crystal; space group; case; experiment; functional; average volume per atom [Å3/atom]
Ba1 C1 F2 O3 Zn1; P6₃/m; under biaxial strain of +1.5% in the (101̄0) plane; unstrained Ba1 C1 F2 O3 Zn1 (P63/m): volume 12.56 Å³/atom (diffraction); GGA-PBEsol; 12.6